Simulation summary

Task: estimate the DFT (PBEsol) result for ScInO3 (No. 161) (ε_biax = +2.4% in the (0001) plane, all other strains zero).
Answer: nearest-neighbor distance averaged over all atoms 2.113 Å, shortest center-to-vertex distance in the Sc coordination polyhedron 2.100 Å and longest Sc–neighbour distance in the first coordination sphere 2.218 Å

Q: What does DFT (PBE) give for RuRh (No. 10)?
A: The shortest center-to-vertex distance in the Rh coordination polyhedron is 2.651 Å and the longest Rh–neighbour distance in the first coordination sphere is 2.755 Å.

Task: estimate the MACE-MPA-0 (machine-learned potential) result for La2TiVO6 (No. 225).
Answer: K_0 187 GPa

Q: What does PBE+D3(BJ) give for ordered MoTe0.5S1.5 (No. 8) (uniaxial [001] strain of +1%)?
A: The volume is 19 Å3/atom.

Task: estimate the DFT (PBEsol) result for Zr2InC MAX phase (P63/mmc) (+1% biaxial strain in the (0001) plane).
Answer: strain energy E_s 3.177 meV atom⁻¹ and average in-plane normal stress (+ tensile, − compressive) 2.900 GPa

Q: What does DFT-LDA give for RuTiS4 (No. 65) (under 2.5 GPa)?
A: The mean density of states in a window of roughly ±0.2 eV centred on E_F is 0.611 states/eV per atom.

Task: estimate the DFT (PBE) result for Al3P2As (No. 156) (applied [1-100]–[11-20] shear of +4.5%).
Answer: calculated smallest valence-to-conduction band gap at the same k-point 2.305 eV

Q: What does DFT (PBEsol) give for ordered RuSi0.25Ge0.75 (No. 146)?
A: The polycrystalline shear modulus in the Voigt-Reuss-Hill approximation is 92.42 GPa, the E_VRH is 240.8 GPa, the elastic constant C11 is 349.5 GPa, the elastic constant C12 is 141.7 GPa, the elastic constant C13 is 117.7 GPa and the elastic constant C33 is 377.9 GPa.

Task: estimate the r2SCAN meta-GGA result for Zr2CSi (No. 26).
Answer: ρ_calc 6.300 g/cm3, nearest-neighbor distance averaged over all atoms 2.365 Å, unit cell dimension a 3.416 Å, unit cell dimension b 5.066 Å, cell parameter along the c axis 6.779 Å and d_avg (Zr site to first-shell neighbours) 2.758 Å

Q: What does DFT-LDA give for α-magnesium bismuthide?
A: The volume is 27 Å3/atom.

Task: estimate the PBE+D3(BJ) result for VPtSe4 (No. 164) (using the SnPtSe4 cell parameters).
Answer: total magnetic moment per atom 0.2 μ_B/atom

Q: What does PET-OMat-S+D3(BJ) (machine-learned potential) give for ordered Cs0.5Rb0.5TlBr0.5Cl2.5 (No. 44)?
A: The enthalpy of formation is -1.5 eV/atom.

Q: What does PET-OMAD-S (machine-learned potential) give for TaWCN (No. 8) (remark: without LO-TO splitting)?
A: The highest phonon wavenumber at q = 0 (without LO–TO splitting) is 673 1/cm.

Task: estimate the PET-OMAD-S (machine-learned potential) result for Ba2BiTaO6 (No. 12) ((100) biaxial strain, ε = -1.5%).
Answer: volume 15 Å3/atom

Q: What does DFT (PBEsol) give for Hf3TiO8 (I-42m)?
A: The volume is 11 Å3/atom.

Q: What does DFT (PBE) give for InSc2AlN4 (P2/m)?
A: The volume is 11 Å3/atom.

Task: estimate the PBE+D3(BJ) result for W2MoReS8 (No. 187) (applied [1-100]–[0001] shear of +3%).
Answer: nearest-neighbor distance averaged over all atoms 2.401 Å, shortest center-to-vertex distance in the W coordination polyhedron 2.405 Å and longest W–neighbour distance in the first coordination sphere 2.410 Å

Q: What does DFT (PBEsol) give for K2CuF4 (Fmmm) (remark: not the ground state)?
A: The calculated VBM–CBM gap is 0.0 eV.

Q: What does DFT (PBEsol) give for CaFe2PAs (I4mm) (-3% uniaxial strain along [100])?
A: The mean density of states in a window of roughly ±0.2 eV centred on E_F is 0.516 states/eV per atom, the strain energy E_s is 9.276 meV atom⁻¹ and the stress along the uniaxial loading direction (positive for tension) is -6.181 GPa.

Q: What does DFT (PBE) give for CaZnF4 (I41/amd)?
A: The calculated VBM–CBM gap is 4.4 eV.

Task: estimate the DFT (PBE) result for a freestanding sheet of molybdenum ditelluride (biaxial in-plane strain ε = +3.6%).
Answer: strain energy E_s 27.75 meV atom⁻¹ and avg. in-plane σ_2D (tension > 0) 3.208 N/m

Q: What does DFT (PBEsol) give for InScSi2O7 (C2) (remark: doubtful: it includes the strain energy of another functional's geometry)?
A: The enthalpy of formation is -2.8 eV/atom.

Q: What does DFT (PBE) give for Pb2NbRuO6 (No. 123) ((001) biaxial strain, ε = -1.5%)?
A: The unit cell dimension a is 3.992 Å, the cell parameter along the c axis is 8.098 Å, the ρ_calc is 9.063 g/cm3, the nearest-neighbor distance averaged over all atoms is 2.135 Å, the shortest center-to-vertex distance in the Ru coordination polyhedron is 1.996 Å and the longest Ru–neighbour distance in the first coordination sphere is 2.057 Å.

In experiments on MgCu2 (Fd-3m), the formation enthalpy is -35 kJ/mol (by solution calorimetry in liquid aluminium).
Task: estimate the PET-OMat-S (machine-learned potential) result for MgCu2 (No. 139).
Answer: enthalpy of formation -0.1 eV/atom